DFT results

r2SCAN predicts that scandium copper tin sulfide (ScCuSnS3) [P21/m, No. 11] (remark: without LO-TO splitting) has a highest phonon wavenumber at q = 0 (without LO–TO splitting) of 304 cm^-1. HSE06 gives Rh3Pd3Zn3InGa2 [Cmm2, No. 35] a ΔHf of -0.74 eV/atom. HSE12s predicts that intermetallic ZnNi2Cu3 [P6/mmm, No. 191] has a lowest zone-centre optic mode frequency (negative when imaginary) of -93.83 cm^-1. PET-OMat-S (machine-learned potential) gives CaMg2CdO4 [Cmmm] (+1.5% biaxial strain in the (001) plane) an average volume per atom of 12.3 Å³/atom. HSE06 gives silver copper indium telluride (AgCuIn2Te4) [I-4, No. 82] a calculated E_gap of 0.93 eV. HSE06 predicts that Ti2Pt2GeSi [R3m] (-2.25% uniaxial strain along [0001], other dimensions held) has a calculated Eg (direct) of 2.030 eV. r2SCAN predicts that Sr2Ag2AsPO8 [Amm2, No. 38] (uniaxial strain ε = -2% along [010]) has an average volume per atom of 14.5 Å³/atom. PBEsol predicts that SeO3 [Pnna] (remark: without LO-TO splitting) has a highest phonon wavenumber at q = 0 (without LO–TO splitting) of 735 cm^-1. r2SCAN gives TaNbCTe2 [C2/m, No. 12] (remark: doubtful: it includes the strain energy of another functional's geometry) a ΔHf of -0.58 eV/atom. GFN1-xTB (tight binding) predicts that wurtzite InAs [P63mc] (+1% uniaxial strain along [11-20]) has a strain energy Es of 0.367 meV atom⁻¹ and a stress along the uniaxial loading direction (positive for tension) of 0.431 GPa. BLYP gives W2MoSi2C5 [P3m1, No. 156] a calculated E_gap of 0.00 eV. In the lab, unstrained MoTe2 (P63/mmc) shows a smallest direct gap of 1.06 eV (spectroscopic ellipsometry). HSE06 gives 3R-molybdenum(IV) telluride (ε_biax = +3% in the (0001) plane, all other strains zero) a calculated Eg (direct) of 1.210 eV.